First-principles data

Compound, Space group, System, Method, Remark, Result, lab value
magnesium platinum zinc silicide (Mg3Pt2ZnSi2), P3m1, -, DFT (r2SCAN), -, average DOS within approximately ±0.2 eV of the Fermi level 0.258 states/eV per atom, -
intermetallic Pd7Cu, Fm-3m, -, DFT (PBEsol), without LO-TO splitting, highest optical phonon frequency at Γ 250 cm-1, -
aluminum niobium oxide (AlNbO4), P2/c, -, DFT (PBEsol), without LO-TO splitting, highest optical phonon frequency at Γ 828 cm-1, -
Rb4HCl3, Pm-3m, -, PET-OMAD-S (machine-learned potential), -, isotropic shear modulus μ (Hill approximation) 8.74 GPa; Young's modulus (Voigt–Reuss–Hill average) 22.09 GPa; highest Γ-point phonon frequency of the simulation cell 345.1 cm-1; ΔE_mix vs. Fm-3m RbCl and Fm-3m RbH 10.83 meV/atom; Poisson's ratio νH in the Hill approximation 0.263; polycrystalline longitudinal sound velocity 3.139 km s⁻¹, -
intermetallic BaMgIn3, I4mm, -, DFT (r2SCAN), -, bulk resistivity at room temperature 35.2 μΩ cm, -
Ag2Fe2TeS3, C2, -, MACE-MPA-0 (machine-learned potential), not the ground state, formation energy per atom -0.11 eV atom⁻¹, -
MgSbSeSI, C2/m, -, vdW-DF, -, atomic volume 29.2 Å³ per atom, -
magnesium zinc phosphide (MgZn2P2), P-3m1, -, DFT (r2SCAN), -, atomic volume 17.3 Å³ per atom, -
CdZn2Se3, P3m1, -, QSGW, -, calculated electronic band gap 2.45 eV, -
vanadium hafnium niobium carbide (VHf2NbC4), Cmmm, -, DFT (r2SCAN), -, average DOS within approximately ±0.2 eV of the Fermi level 0.390 states/eV per atom, -
tin silver germanide (SnAgGe), F-43m, -, PET-OMAD-S (machine-learned potential), -, atomic volume 22.2 Å³ per atom, -
InGaAsSb, Pmm2, "-4.5% [100] uniaxial strain, lateral dimensions fixed", DFT (r2SCAN), -, strain energy per atom 19.39 meV/atom; stress along the uniaxial loading direction (positive for tension) -4.952 GPa, -
Bi5SbWO12, P1, "+4.5% biaxial strain parallel to (010), zero out-of-plane strain", DFT (r2SCAN), doubtful: two programs disagree under PBEsol, first-shell Bi bond distance (max.) 3.203 Å, -
hexagonal perovskite Ba5Ta4O15, -, -, r2SCAN50, -, calculated electronic band gap 7.93 eV, "band gap = 4.5 eV (powder, diffuse reflectance)"
Cs4AuHCl2, P2/m, "+1.5% [010] uniaxial strain, lateral dimensions fixed", DD-RSH-CAM, -, calculated direct band gap 4.948 eV, -
intermetallic TiCoAgCu, P4mm, pressurized to 4 GPa, DFT (LDA), -, average DOS within approximately ±0.2 eV of the Fermi level 0.872 states/eV per atom; Fermi velocity averaged over the Fermi surface 2.341 10⁵ m/s, -
In3AlP3As, R3m, -, DFT (PBEsol), -, lowest optical phonon frequency at Γ (imaginary shown as negative) 58.55 cm-1, -
YCdNS, R-3m, cell parameters taken from YZnNS, r2SCAN+D3(BJ), -, mean NN distance 2.405 Å; ⟨d⟩ from the Cd site to its 4 NNs 2.363 Å, -
Li5NCl2, Immm, -, WC, -, calculated direct band gap 2.503 eV, -
lanthanum platinum aluminum silicide (LaPtAlSi2), I4mm, -, PET-OMat-S (machine-learned potential), -, B0 107 GPa, -
strontium copper telluride (SrCu2Te2), I4/mmm, -, PET-MAD-S 1.6 (machine-learned potential), -, formation energy per atom -0.75 eV atom⁻¹, -
YRu2GeSi, I4mm, +3% biaxial strain in the (001) plane, DFT (r2SCAN), -, lowest optical phonon frequency at Γ (imaginary shown as negative) 117.7 cm-1, -
cesium rubidium rhenium oxide (CsRb2ReO4), I-4, (001) in-plane biaxial strain of +1.6%, DFT (r2SCAN), -, static dielectric constant ε0 8.7, -
La6Cu2SiGeSe14, P3, -, hybrid DFT (HSE06), -, atomic volume 25.7 Å³ per atom, -
intermetallic TiNb2Ni2Ru, I4/mmm, -, DFT (PBEsol), -, "speed of sound (shear waves, polycrystal) 2.747 km s⁻¹; θD from elastic constants 381.5 K", -
intermetallic HfPdNiGa, F-43m, -, DFT (r2SCAN), -, calculated electronic band gap 0.00 eV, -
HgZn3S4, Cm, -, hybrid DFT (HSE06), -, calculated electronic band gap 2.23 eV, -
intermetallic NbIrCuPt, Pmmm, -, HSE03, -, atomic volume 14.6 Å³ per atom, -
intermetallic Pt2AgAu5, I4/mmm, -, TM, -, average DOS within approximately ±0.2 eV of the Fermi level 0.416 states/eV per atom, -
intermetallic VMnAl2, F-43m, -3% axial strain in the [110] direction, hybrid DFT (HSE06), without LO-TO splitting, highest optical phonon frequency at Γ 441 cm-1, -
intermetallic KMg2Cd2Bi3, R-3m, -, DFT (r2SCAN), -, lowest optical phonon frequency at Γ (imaginary shown as negative) 28.20 cm-1, -
intermetallic Fe5Sn, P-3m1, -, DFT (LDA), -, net spin moment 1.95 μ_B/atom, -